First-principles data

AgCu2SbTe4 (I-42m), (114) surface
functional: r²SCAN+rVV10
E_surf: 0.45 J/m2

MgAl2GeN4 (#121)
functional: AFQMC on cohesion (with the RPA's size correction)
cohesive energy from auxiliary-field quantum Monte Carlo: 5.17 eV atom⁻¹
correlation share of E_coh: 39.1 %

spinel CoCr2O4 (Fd-3m)
functional: r²SCAN
ρ_calc: 5.24 g/cm3
formation energy ΔEcp relative to the most competing phases: -42 meV per atom
E_coh per atom: 5.42 eV atom⁻¹
experiment: density = 5.24 g/cm³ (spinel, X-ray density)

wurtzite-derived Mg2PN3
functional: AFQMC on cohesion (with the RPA's size correction)
cohesive energy from auxiliary-field quantum Monte Carlo: 4.65 eV atom⁻¹
correlation share of E_coh: 43 %

NdCoZn4 (#187), (10-10) slab
functional: r²SCAN
E_surf: 1.16 J/m2

AuInO2 (#194)
functional: HSE
calculated direct band gap: 2.47 eV
bandgap calculated with spin–orbit coupling (SOC): 0.96 eV

Ca3V2O8 (#12)
functional: derived from the RPA on formation and cohesion (on r²SCAN's orbitals)
RPA-calculated energy of formation per atom of oxygen: -4.82 eV

Lu3Mn4Ge4 (Immm), (001) surface
functional: r²SCAN
E_surf: 1.62 J/m2

CuAlGeTe4 (#82)
functional: HSE
calculated bandgap energy: 0.78 eV

MgCoGa (P4122), (001) surface
functional: r²SCAN
vacuum work function: 3.92 eV

KNaS (Pnma)
functional: r²SCAN
ρ_calc: 2.09 g/cm3
formation energy ΔEcp relative to the most competing phases: -27 meV per atom
E_coh per atom: 2.92 eV atom⁻¹

Na6CeO5 (#107)
functional: r²SCAN
average volume per atom: 14.1 Å^3/atom

Ba2LaRuO6 (#12)
functional: r²SCAN
highest magnetic moment on any atom: 1.61 μ_B
magnetization: 0.00 T
energy gain of the FM state over the most stable alternative spin configuration: -33 meV per magnetic atom
experiment: ordered moment = 1.96 μB (for Ru, give or take 0.1, by neutron diffraction)

C7H4OClF (P21/c)
functional: G0W0 from r²SCAN
calculated difference between the direct and fundamental G0W0 band gaps without excitonic effects: 0.04 eV

Ba3Si2As4 (#15)
functional: r²SCAN+rVV10
shear modulus: 26 GPa
modulus of elasticity: 64 GPa

AlSiCN (Pmc21)
functional: r²SCAN
bulk modulus B0: 212 GPa